SnInPt2Ba2Ge4 (P4mm, No. 99), 1:1 superlattice; DFT-r2SCAN; mass per unit volume 8.396 g/cm^3; ⟨dNN⟩ 2.772 Å; lattice parameter along the a axis 4.715 Å; lattice parameter c 10.58 Å; average bond length from Sn to its 5 closest atoms 2.818 Å; average bond length from In to its 5 closest atoms 2.834 Å
PtNiO4 (P-3m1, No. 164), 2:2 superlattice; r2SCAN+rVV10; mass per unit volume 8.280 g/cm^3; ⟨dNN⟩ 1.958 Å; lattice parameter along the a axis 2.963 Å; lattice parameter c 16.77 Å; average bond length from Ni to its 6 closest atoms 1.916 Å; average bond length from Pt to its 6 closest atoms 2.001 Å
GaPd2CaSr (P2, No. 3), 2:2 superlattice; DFT-r2SCAN; mass per unit volume 5.928 g/cm^3; ⟨dNN⟩ 2.742 Å; lattice parameter along the a axis 9.304 Å; b-axis length 5.813 Å; lattice parameter c 9.312 Å; β (conventional cell) 114.1 degrees
VNbC2 (Pmmm, No. 47), 3:3 superlattice; DFT-r2SCAN; mass per unit volume 6.864 g/cm^3; ⟨dNN⟩ 2.126 Å; lattice parameter along the a axis 3.058 Å; b-axis length 4.358 Å; lattice parameter c 9.144 Å; average bond length from Nb to its 6 closest atoms 2.202 Å
LuLaO3 (P2/m, No. 10), 1:1 superlattice; DFT-HSE06; mass per unit volume 8.180 g/cm^3; ⟨dNN⟩ 2.276 Å; lattice parameter along the a axis 5.990 Å; b-axis length 3.791 Å; lattice parameter c 6.473 Å; β (conventional cell) 91.33 degrees
Mg2TiNb2In (Cm), 2 + 2 superlattice; DFT-PBEsol; mass per unit volume 5.763 g/cm^3; ⟨dNN⟩ 2.850 Å; lattice parameter along the a axis 15.71 Å; b-axis length 2.969 Å; lattice parameter c 9.816 Å; β (conventional cell) 91.58 degrees
Ni8WV (Pmmm, No. 47), 1:1 superlattice; DFT-r2SCAN; mass per unit volume 10.42 g/cm^3; ⟨dNN⟩ 2.460 Å; lattice parameter along the a axis 2.539 Å; b-axis length 3.541 Å; lattice parameter c 12.48 Å; average bond length from V to its 12 closest atoms 2.505 Å
RhSnPb (Cmce), 1 + 1 superlattice; DFT-r2SCAN; mass per unit volume 10.79 g/cm^3; ⟨dNN⟩ 2.802 Å; lattice parameter along the a axis 12.79 Å; b-axis length 6.425 Å; lattice parameter c 6.426 Å; average bond length from Sn to its 4 closest atoms 2.780 Å
Sc6HfZr (Pm), 1 + 1 superlattice; DFT-r2SCAN; mass per unit volume 4.615 g/cm^3; ⟨dNN⟩ 3.145 Å; lattice parameter along the a axis 7.681 Å; b-axis length 3.282 Å; lattice parameter c 7.743 Å; β (conventional cell) 96.06 degrees
PbSnZr6 (P-6m2, No. 187), 1:1 superlattice; DFT-r2SCAN; mass per unit volume 8.018 g/cm^3; ⟨dNN⟩ 3.161 Å; lattice parameter along the a axis 6.335 Å; lattice parameter c 5.203 Å; average bond length from Sn to its 12 closest atoms 3.171 Å; average bond length from Pb to its 12 closest atoms 3.174 Å
ordered Cs0.5Na0.5ZnAs0.5P0.5 (Pm, No. 6), 2:2 superlattice; DFT-HSE06; mass per unit volume 4.229 g/cm^3; ⟨dNN⟩ 2.767 Å; lattice parameter along the a axis 8.377 Å; b-axis length 4.189 Å; lattice parameter c 8.786 Å; β (conventional cell) 90.13 degrees
Al3Co2Fe2Si (P4/mmm, No. 123), 4:4 superlattice; DFT-PBEsol; mass per unit volume 6.346 g/cm^3; ⟨dNN⟩ 2.406 Å; lattice parameter along the a axis 2.809 Å; lattice parameter c 22.46 Å; average bond length from Fe to its 8 closest atoms 2.433 Å; average bond length from Co to its 8 closest atoms 2.433 Å
Mg2SiAl2 (P2/m); DFT-PBEsol; mass per unit volume 2.436 g/cm^3; ⟨dNN⟩ 2.760 Å; average bond length from Si to its 12 closest atoms 2.944 Å
CoSi2 (I4/mcm, No. 140); DFT-r2SCAN; mass per unit volume 5.387 g/cm^3; ⟨dNN⟩ 2.374 Å; lattice parameter along the a axis 5.436 Å; lattice parameter c 4.803 Å; average bond length from Si to its 15 closest atoms 2.726 Å; vs observed: CoSi2 (cubic, Fm-3m): density = 4.9 g/cm³ (298 K)
Nb4Te4SeS (Cm), 1 + 1 superlattice; DFT-r2SCAN; mass per unit volume 7.125 g/cm^3; ⟨dNN⟩ 2.661 Å; lattice parameter along the a axis 15.05 Å; b-axis length 3.497 Å; lattice parameter c 10.36 Å; β (conventional cell) 121.9 degrees
Bi4Se2S (R-3m, No. 166); r2SCAN+D3(BJ); mass per unit volume 8.130 g/cm^3; ⟨dNN⟩ 2.926 Å; lattice parameter along the a axis 4.226 Å; lattice parameter c 40.64 Å; average bond length from Se to its 3 closest atoms 2.875 Å; vs observed: density = 8.12 g/cm³ (laitakarite), a = 4.225, c = 39.93 Å (laitakarite)
TaVIr2 (P4/mmm), 3 + 3 superlattice; DFT-r2SCAN; mass per unit volume 17.29 g/cm^3; ⟨dNN⟩ 2.705 Å; lattice parameter along the a axis 2.816 Å; lattice parameter c 22.39 Å; average bond length from V to its 12 closest atoms 2.709 Å; average bond length from Ta to its 12 closest atoms 2.809 Å
Mg2SrAs2 (I4/mmm, No. 139); DFT-HSE06; mass per unit volume 3.906 g/cm^3; ⟨dNN⟩ 2.824 Å; lattice parameter along the a axis 4.244 Å; lattice parameter c 13.50 Å; average bond length from As to its 4 closest atoms 2.659 Å
CuCNSe (P63mc); DFT-HSE06; mass per unit volume 3.412 g/cm^3; ⟨dNN⟩ 1.517 Å; lattice parameter along the a axis 4.109 Å; lattice parameter c 11.22 Å; average distance between each Se atom and its closest neighbour 1.820 Å
TiHfO (P2/m, No. 10), 1:1 superlattice; DFT-r2SCAN; mass per unit volume 9.772 g/cm^3; ⟨dNN⟩ 2.212 Å; lattice parameter along the a axis 5.007 Å; b-axis length 3.094 Å; lattice parameter c 5.316 Å; β (conventional cell) 90.62 degrees
Rh2VMn (P4/mmm, No. 123), 1:1 superlattice; DFT-PBEsol (remark: not the ground state); mass per unit volume 9.812 g/cm^3; ⟨dNN⟩ 2.611 Å; lattice parameter along the a axis 2.727 Å; lattice parameter c 7.093 Å; average bond length from V to its 12 closest atoms 2.644 Å; average bond length from Mn to its 12 closest atoms 2.667 Å
UPS (P4/nmm, No. 129); DFT-PBEsol; mass per unit volume 9.335 g/cm^3; ⟨dNN⟩ 2.673 Å; lattice parameter along the a axis 3.713 Å; lattice parameter c 7.767 Å; average bond length from P to its 8 closest atoms 2.746 Å; vs observed: a = 3.813, c = 7.981 Å (diffraction)
Th2CuAgP2O2 (P-4m2); DFT-r2SCAN; mass per unit volume 9.115 g/cm^3; ⟨dNN⟩ 2.466 Å; lattice parameter along the a axis 3.935 Å; lattice parameter c 8.583 Å; average bond length from P to its 4 closest atoms 2.535 Å
Li2RbTlTeSe (Pm, No. 6), 2:2 superlattice; DFT-PBEsol; mass per unit volume 5.181 g/cm^3; ⟨dNN⟩ 2.860 Å; lattice parameter along the a axis 7.720 Å; b-axis length 4.605 Å; lattice parameter c 9.202 Å; β (conventional cell) 90.04 degrees
Pd3Co (I4/mmm, No. 139); DFT-r2SCAN; mass per unit volume 11.06 g/cm^3; ⟨dNN⟩ 2.704 Å; lattice parameter along the a axis 3.823 Å; lattice parameter c 7.771 Å; average bond length from Pd to its 12 closest atoms 2.718 Å
Al4WCrTi4 (P4/m, No. 83); DFT-PBEsol; mass per unit volume 5.591 g/cm^3; ⟨dNN⟩ 2.599 Å; lattice parameter along the a axis 6.904 Å; lattice parameter c 3.335 Å; average bond length from Al to its 9 closest atoms 2.665 Å
CsKCeI5Br (Cm), 2 + 2 superlattice; DFT-r2SCAN; mass per unit volume 4.121 g/cm^3; ⟨dNN⟩ 3.098 Å; lattice parameter along the a axis 14.38 Å; b-axis length 8.335 Å; lattice parameter c 14.01 Å; β (conventional cell) 99.69 degrees
CdRu2Y3 (P4/mmm, No. 123); DFT-r2SCAN; mass per unit volume 7.397 g/cm^3; ⟨dNN⟩ 2.981 Å; lattice parameter along the a axis 3.442 Å; lattice parameter c 11.02 Å; average bond length from Cd to its 14 closest atoms 3.390 Å
Zn2Ir2VTiMg2 (Pmn21, No. 31), 2:2 superlattice; DFT-r2SCAN; mass per unit volume 9.363 g/cm^3; ⟨dNN⟩ 2.636 Å; lattice parameter along the a axis 4.363 Å; b-axis length 8.735 Å; lattice parameter c 6.166 Å; average bond length from Ti to its 8 closest atoms 2.703 Å
GeSe2 (P42/nmc, No. 137); r2SCAN+D3(BJ); mass per unit volume 4.990 g/cm^3; ⟨dNN⟩ 2.381 Å; lattice parameter along the a axis 3.675 Å; lattice parameter c 11.36 Å; average bond length from Se to its 2 closest atoms 2.381 Å; vs observed: GeSe2 (amorphous): density = 4.16 g/cm³ (293 K)
Zr2Ta2SeSTe6 (P3m1), 1 + 1 superlattice; r2SCAN+D3(BJ); mass per unit volume 7.223 g/cm^3; ⟨dNN⟩ 2.754 Å; lattice parameter along the a axis 3.772 Å; lattice parameter c 26.51 Å; average bond length from Se to its 3 closest atoms 2.667 Å; average bond length from S to its 3 closest atoms 2.553 Å
delafossite CuGaO2 (R-3m); DFT-HSE06; mass per unit volume 6.247 g/cm^3; ⟨dNN⟩ 1.888 Å; lattice parameter along the a axis 2.980 Å; lattice parameter c 17.14 Å; average bond length from Ga to its 6 closest atoms 1.991 Å; vs observed: density = 6.034 g/cm³ (X-ray), a = 3.028, c = 17.112 Å (diffraction)